Calculated properties

intermetallic ZrCoZnIn (F-43m, No. 216), neutral Zn antisite on the Zr site, 32-atom cell, from the pure elements / DFT-LDA (remark: doubtful: it includes the strain energy of another functional's geometry) / formation enthalpy: 2.3 eV
barium titanium lead oxide Ba₃Ti₂PbO₉ (P-3m1, No. 164), neutral vacant O site (next to 2 Ti), 30-atom cell, from the pure elements / r2SCAN+rVV10 / formation enthalpy: 2.1 eV
Ga₆NP₃As₂ (P1, No. 1), neutral vacant As site (site 1 of 2), 24-atom cell, from the pure elements / HSE06 hybrid DFT (remark: doubtful: it includes the strain energy of another functional's geometry) / formation enthalpy: 2.4 eV
BiSn₂Sb₃Te₈ (Cm, No. 8), neutral vacant Sb site (site 2 of 3), 42-atom cell, from the pure elements / LAK (remark: doubtful: it includes the strain energy of another functional's geometry) / formation enthalpy: 0.2 eV
intermetallic Y₂ScTi₃Pt₃ (Amm2, No. 38) / r2SCAN meta-GGA / volume: 20 Å³ per atom
intermetallic ZrZn₃ (P6₃/mmc, No. 194) / mBEEF / average DOS within approximately ±0.4 eV of the Fermi level: 0.386 states/eV per atom
intermetallic Sc₂ZnAl₃ (R-3m, No. 166), Nb on the Sc site, 1 in 8 / r2SCAN meta-GGA / substitution energy E_sub: 0.6 eV
intermetallic La₄InGa₂ (R-3m, No. 166), (10-11) face, 13.4 Å film / mBEEF / E_vac − EF: 2.7 eV
barium vanadium sulfide Ba₂VS₄ (P2₁/m, No. 11), Cr on the vanadium site, 1 in 4 / SevenNet-0 (machine-learned potential) / substitution energy E_sub: 0.8 eV
hafnium tantalum molybdenum carbide Hf₂Ta₃Mo₃C₈ (P1, No. 1), neutral vacant Ta site (site 3 of 3), 32-atom cell, from the pure elements / r2SCAN meta-GGA / formation enthalpy: 4.1 eV
laurionite-type HPbOI / GGA-PBEsol / volume: 21 Å³ per atom; vs measured: volume = 21.56 Å³/atom (diffraction)
sodium lithium chromium oxide NaLi₂CrO₄ (I-42m, No. 121), (100) face, 7.5 Å film / GGA-PBEsol / magnetization M: 0.1 μB/atom
Zr₅SeO₇ (R3m, No. 160) / MACE-MPA-0 (machine-learned potential) (remark: doubtful: it relaxed to a cell whose proportions differ from the given one's by over 8%) / bulk modulus K: 120 GPa
strontium copper zinc silicide Sr₂Cu₄ZnSi₃ (C222, No. 21), Ge on the Si site (4-fold site), 1 in 9 / HISS / average DOS within approximately ±0.4 eV of the Fermi level: 0.301 states/eV per atom
cesium calcium bromide (Cmcm, No. 63) / r2SCAN+D3(BJ)+SOC / calculated E_gap: 4.9 eV
intermetallic IrRh₂Pt₁₂ (I4/m, No. 87) / r2SCAN meta-GGA / crystallographic density Dx: 20.14 g cm⁻³ / average nearest-neighbor distance ⟨dNN⟩: 2.757 Å / a-axis lattice constant: 6.204 Å / c: 11.73 Å / mean Rh–neighbor distance (12 nearest neighbors): 2.769 Å / mean Ir–neighbor distance (12 nearest neighbors): 2.764 Å